Crystal, Symmetry, System, Method, Remark, Result, experiment
MnP-type CrP, -, -1.5% (100) biaxial strain, PET-OMat-S (machine-learned potential), -, strain energy Es 5.553 meV per atom; half-trace of the in-plane stress tensor (compression negative) -4.967 GPa, -
Fe3Ni3Si2, Pmmm, -1% biaxial strain in the (100) plane, DFT (LDA), -, magnetization M 0.77 μB per atom, -
monoclinic Cu4O8SiSn, P2/m, -, DFT (PBE), -, d_min(Sn–first shell) 2.044 Å; longest center-to-vertex distance in the Sn coordination polyhedron 2.212 Å, -
Ba2TiSi2O8, P4bm, +4.5% biaxial strain in the (001) plane, DFT (PBE), doubtful, electron effective mass 3.14 m₀, -
CoNiSb6, C2/m, -1% biaxial strain in the (001) plane, DFT (PBE), -, calculated band-gap energy 0.00 eV, -
cubic PbTiO3, Pm-3m, -, HSEsol, -, calculated band-gap energy 2.66 eV, -
TiAs, F-43m, -, DFT (PBE), -, DOS near EF (about ±0.2 eV) 1.066 states/eV per atom; Fermi velocity averaged over the Fermi surface 2.668 10⁵ m/s; polycrystalline shear modulus in the Voigt-Reuss-Hill approximation 4.67 GPa; Hill Young's modulus EH 13.73 GPa; energy relative to the P63/mmc phase 642.4 meV per atom; Poisson's ratio (Voigt–Reuss–Hill average) 0.469, -
tetragonal GeO8Si3, P-4, +0.8% (001) biaxial strain, HSE06@PBE, -, calculated lowest direct bandgap 7.083 eV, -
hexagonal BNi6Si2, P-62m, -, DFT (PBE), -, mass per unit volume 7.482 g/cm³; mean NN distance 2.236 Å; lattice constant a 6.131 Å; cell length c 2.857 Å; mean distance between the Ni site and its first-shell neighbors 2.421 Å, "a = 6.105, c = 2.895 Å (diffraction)"
orthorhombic Co5Ge2Pb2Pd3, Pmm2, under 4.5 GPa pressure, AM05, -, DOS near EF (about ±0.4 eV) 1.030 states/eV per atom; electron spin polarization in an energy window around EF -29.48 %; maximum spin magnetic moment on a single atom 1.044 μB, -
Ga4Al2P3As3, P3m1, +0.5% uniaxial strain along [11-20], r2SCAN+D3(BJ), -, electron effective mass 0.15 m₀, -
SnCd3Se2Te2, C2/m, -, DFT (PBEsol), -, volume per atom 25.5 Å^3/atom, -
In3AlGa2P6, P31m, -, DFT (PBEsol), -, calculated band-gap energy 0.96 eV, -
TiWO5, I4mm, -, DFT (PBE), -, lowest optical-branch frequency at the BZ center (negative for an imaginary mode) -175.7 1/cm, -
hexagonal Li2MgSb, P63/mmc, -, DFT (PBEsol), -, mass per unit volume 3.062 g/cm³; mean NN distance 2.755 Å; lattice constant a 4.889 Å; cell length c 8.379 Å; avg. NN distance at the Sb site (11 neighbors) 2.999 Å, -
trigonal AlAs6Ga2In3, P31m, -, PET-OMAD-S (machine-learned potential), -, lowest optical-branch frequency at the BZ center (negative for an imaginary mode) 46.09 1/cm, -
matlockite-type BaFCl, P4/nmm, -, DFT (PBE), -, volume per atom 24.2 Å^3/atom, volume 23.56 Å³/atom (diffraction)
tetragonal GeSe4Sn, I-4, -0.75% (001) biaxial strain, HSE06@PBE, -, calculated lowest direct bandgap 2.167 eV, -
tetragonal Ga2PSb, P-4m2, +3% (001) biaxial strain, PBE+D3(BJ), without LO-TO splitting, highest phonon wavenumber at q = 0 (without LO–TO splitting) 313 1/cm, -
orthorhombic HfNiSi2, Pmn21, +1.5% (001) biaxial strain, PET-OMat-S (machine-learned potential), -, strain energy Es 4.673 meV per atom; half-trace of the in-plane stress tensor (compression negative) 3.399 GPa, -
orthorhombic GeSi11, Pmm2, -, DFT (LDA), -, formation energy 0.00 eV/atom, -
Sn6SiO8, P63mc, "+1% uniaxial strain along [0001], other dimensions held", HSE06@PBE, -, calculated band-gap energy 2.60 eV, -
hexagonal In2MgO6Si, P-6m2, -, DFT (LDA), -, calculated band-gap energy 0.43 eV, -
cubic Mg3O4Zn, Pm-3m, -, rigid-ion Morse (force field), -, energy relative to the R-3m phase 1.58 meV per atom, -